DFT results

Crystal; Symmetry; System; Functional; Electron affinity [eV]; observed
tetragonal SnGeO4 (110); I4_1md, no. 109; 6.9 Å film; PBEsol; 6.22; -
orthorhombic InAl4Sb5 (100); Imm2, no. 44; 6.7 Å film; PBE; 4.71; -
rhombohedral CaZrNP (11-20); R3m, no. 160; 5.3 Å film; BLYP; 2.15; -
1T-SnSe2; P-3m1; sheet, 4 layers; LDA; 5.46; SnSe2 (P-3m1): electron affinity = 5.18 eV (n-type)
tetragonal Mg3SSe2 (100); I-4m2, no. 119; 6.2 Å film; PBEsol; 3.28; -
zinc blende ZnS (110); F-43m, no. 216; 9.5 Å film; PBE0@PBE; 2.89; electron affinity = 3.8 eV ((110) face, photoemission ionisation energy minus band gap)
Ge2SSe; P21/m; sheet, 4 layers; HSE06@PBE; 3.42; -
alpha′-gallium sesquisulfide (010); Cc, no. 9; 9.8 Å film; PBEsol; 4.28; -
ilmenite CdSnO3; R-3; (11-20) surface, 5.5 Å film; PBE; 5.20; -
silicon dioxide (SiO2); -; slab cut parallel to the (0001) plane, about 7 Å thick, with Se for the outermost O; PBE0@PBE; 3.31; -
monoclinic InAl2AsSb2 (010); Cm, no. 8; 4.4 Å film; PBE; 3.72; -
In2GaSbAs2; P3m1; (11-20) surface, 8.8 Å film; PBE; 4.00; -